First-principles data

| Compound | Symmetry | Case | Theory | Remark | Highest phonon wavenumber at q = 0 (without LO–TO splitting) [cm-1] | measured |
|---|---|---|---|---|---|---|
| Li3CeBi2 | P-3m1 | +1.5% biaxial strain in the (10-10) plane | PBEsol | without LO-TO splitting | 364 | - |
| La3MnSb | P4mm | - | PBEsol | without LO-TO splitting | 228 | - |
| NO2 | Im-3 | at 3 GPa | r2SCAN+D3(BJ) | without LO-TO splitting | 1815 | NO2 (Im-3) at ambient pressure: highest zone-centre phonon 1724 cm⁻¹ (Raman) |
| In₄GaP₃As₂ | R3m, rhombohedral | +3% uniaxial deformation along [11-20] | r²SCAN | without LO-TO splitting | 332 | - |
| Pd₂B | Pnnm, orthorhombic | biaxially strained by -3.6% in the (100) plane | optB88-vdW | without LO-TO splitting | 591 | - |
| Hf₂WN₃ | Immm, orthorhombic | - | PBEsol | without LO-TO splitting | 560 | - |
| VGaCo2 | P4/mmm | - | LDA | without LO-TO splitting | 296 | - |
| Pt2CuIn | Fm-3m | - | HSEsol | without LO-TO splitting | 187 | - |
| CdZn3Se3Te | P3m1 | - | SevenNet-0 (machine-learned potential) | without LO-TO splitting | 203 | - |
| Cu₂AgZn | Pm, monoclinic | - | PBEsol | without LO-TO splitting | 229 | - |
| ordered Co₄Sn₀.₅Ge₀.₅ | C2/m, monoclinic | - | MACE-MPA-0 (machine-learned potential) | without LO-TO splitting | 240 | - |
| LaZrB4 | P6/mmm | - | PBEsol | without LO-TO splitting | 741 | - |
| Cu₃NiAl₈ | Pm-3m, cubic | cell parameters taken from NiPt₃Al₈ | HSE06 | without LO-TO splitting | 294 | - |
| Cu2GaBS4 | I-4 | +4.5% uniaxial strain along [100] | HSE06 | without LO-TO splitting | 637 | - |
| HfPtPdAu | I-4m2, tetragonal | - | HSE06 | without LO-TO splitting | 168 | - |
| ScIn₃AlN₅ | R3m, rhombohedral | - | PET-MAD-S 1.6 (machine-learned potential) | without LO-TO splitting | 756 | - |
| La₂PtS | R-3m, rhombohedral | - | PBEsol | without LO-TO splitting | 220 | - |
| InPt₂Si₂ | C2/m, monoclinic | - | r²SCAN | without LO-TO splitting | 407 | - |
| TiNb₂V | F-43m, cubic | - | HSE06 | without LO-TO splitting | 216 | - |
| 1T-PdSe2 | P-3m1 | at 1 GPa | r2SCAN+D3(BJ) | without LO-TO splitting | 233 | PdSe2 (orthorhombic puckered pentagonal layered, Pbca) at ambient pressure: highest zone-centre phonon 271.5 cm⁻¹ (300 K, Raman) |
| SnGe | P-6m2 | - | PET-OMat-S (machine-learned potential) | without LO-TO splitting | 236 | - |
| Ta₂NbSn₂ | P4/mbm, tetragonal | - | r²SCAN | without LO-TO splitting | 248 | - |
| MgY2Ag | Fm-3m | - | LDA | without LO-TO splitting | 237 | - |
| TaTe₄ | P4/mcc, tetragonal | -0.8% uniaxial deformation along [001] | PET-OMAD-S (machine-learned potential) | without LO-TO splitting | 184 | - |